Computed values

Ru2CuAl3 (Cmmm), (010) surface plane, 18.7 Å thick by LDA -> N(E) within ~0.2 eV of E_F 0.361 states/eV per atom
CoNi2Al2 (I4/mmm) by EAM (force field) (remark: doubtful: it relaxed to a cell whose proportions differ from the given one's by over 8%) -> C44 129.8 GPa, Poisson's ratio ν_H in the Hill approximation 0.328, aggregate compressional wave velocity V_P 7.005 km s⁻¹, polycrystalline transverse sound velocity 3.545 km s⁻¹, elastic Debye temperature θ_D 535.4 K
TiCo3 (P63/mmc) by r2SCAN (remark: doubtful) -> atomic volume 11.6 A^3/atom; vs experiment: TiCo3 (Pm-3m): volume = 11.80 Å³/atom (diffraction)
MoSTe (P63mc), N_S defect, 1 out of 8 by LDA (remark: doubtful: it includes the strain energy of another functional's geometry) -> substitutional energy 1.50 eV